At the PET-OMat-S (machine-learned potential) level, Sn3SSeTe [I4mm, tetragonal] shows an average volume per atom of 29.1 Å3/atom.
At the GGA-PBE level, GeSi3 [P3m1, trigonal] shows a wavenumber of the lowest-lying optical phonon at the Brillouin zone centre (negative if imaginary) of 87.67 cm-1.
According to GGA-PBEsol, cotunnite-type TiO2 [Pnma] has an average volume per atom of 8.3 Å3/atom. Experimentally, TiO2 (P42/mnm) has a volume of 10.41 Å³/atom (diffraction).
According to PET-OMat-S (machine-learned potential), HfVO4 (hafnium vanadium oxide) [Cmmm, orthorhombic] (uniaxially strained by -1.5% along [001]) has an average volume per atom of 11.5 Å3/atom.
According to PW91, B2 nitinol [Pm-3m, cubic] has a DOS near E_F (about ±0.2 eV) of 1.369 states/eV per atom and an average v_F of 3.417 10⁵ m/s.
At the PBE+D3(BJ) level, Al5NP4 [Imm2, orthorhombic] (uniaxially strained by +1.6% along [010]) shows a hole effective mass (harmonic mean over directions) of 0.453 mₑ.
According to PBE0@PBE, tetragonal hafnium oxide ((001) biaxial strain, ε_∥ = +1.6%, ε_⊥ = 0) has a calculated E_g (direct) of 7.157 eV. Experiment gives unstrained HfO2 (phase not stated) a smallest direct gap of 5.9 eV.
According to PBE+D3(BJ), W2MoReSe8 (tungsten molybdenum rhenium selenide) [P3m1, trigonal] (at 8 GPa) has a total magnetic moment per atom of 0.00 Bohr magnetons per atom.
At the GW (G₀W₀@PBE) level, WMoSe2Te2 [P-6m2, hexagonal] (+1.5% isotropic strain within the (0001) plane) (remark: doubtful: the step to a band edge, which was taken from another method's bands, may not hold here) shows a calculated energy gap of 0.70 eV.
According to GGA-PBEsol, Mn2PCl [P3m1, trigonal] (antiferromagnetic order between adjacent (11-20) planes) has a crystallographic density D_x of 5.062 g/cm^3 and an avg. NN distance r_NN of 2.240 Å.
At the LDA level, S (sulfur) [P3221, trigonal] (uniaxially strained by -1.5% along [1-100]) shows a calculated E_g (direct) of 1.919 eV.
According to HSE06@PBE, a 2D sheet of InGaTe2 (indium gallium telluride) (remark: doubtful) has an IP of 5.63 eV.
According to GFN1-xTB (tight binding), SnSi5C6 [P31m, trigonal] has a wavenumber of the lowest-lying optical phonon at the Brillouin zone centre (negative if imaginary) of 159.6 cm-1.
At the PW91 level, Sn9Ge3O16 [C222, orthorhombic] (at the lattice parameters of Sn9Pb3O16) shows an effective mass of electrons of 0.34 mₑ.
At the SevenNet-l3i5 (machine-learned potential) level, ScInAl2N4 (scandium indium aluminum nitride) [Imma, orthorhombic] (Imma configuration, 62% heteroatomic pairs) shows a maximum phonon frequency at Γ (simulation cell) of 677.4 cm-1 and a relative energy vs. P2/m ordering of 48.17 meV atom⁻¹.
According to GGA-PBEsol, Mn2P2O7 (manganese pyrophosphate) [C2/m, monoclinic] (relaxed from C2) (remark: not the ground state; doubtful: it includes the strain energy of another functional's geometry) has an energy relative to the C2/m phase of 0.01 meV atom⁻¹.
At the PET-MAD-S 1.6 (machine-learned potential) level, CaF2-type nickel disilicide (+1% isotropic strain within the (001) plane) shows an E_strain of 2.097 meV atom⁻¹ and a mean in-plane normal stress in the tension-positive convention of 2.601 GPa.
At the GGA-PBEsol level, ReMoO6 (rhenium molybdenum oxide) [P4/mmm, tetragonal] (remark: doubtful: it includes the strain energy of another functional's geometry) shows a formation energy of -1.83 eV/atom.
According to GGA-PBEsol, GaAlB2N4 [Cm] (-3% biaxial strain in the (100) plane, other dimensions held) (remark: doubtful) has an effective mass of electrons of 0.59 mₑ.
According to MACE-MPA-0+D3(BJ) (machine-learned potential), Y2InGaO6 (yttrium indium gallium oxide) [P-6m2, hexagonal] (at 6 GPa) has an average volume per atom of 13.1 Å3/atom.
According to LDA, a 2D sheet of In2SeS (remark: doubtful) has an IP of 6.46 eV.
At the mBJ level, CdFeC2O6 [R-3, rhombohedral] (remark: doubtful) shows an effective mass of electrons of 4.79 mₑ.
At the RPBE level, LiNbO3 (lithium niobate) [Pna21, orthorhombic] (-1.2% isotropic strain within the (001) plane) (remark: doubtful: it includes the strain energy of another functional's geometry) shows an E_strain of 9.674 meV atom⁻¹.
According to r²SCAN, Ti8Mo4CN3 [P-3m1] (at 8 GPa) has a DOS near E_F (about ±0.4 eV) of 0.798 states/eV per atom.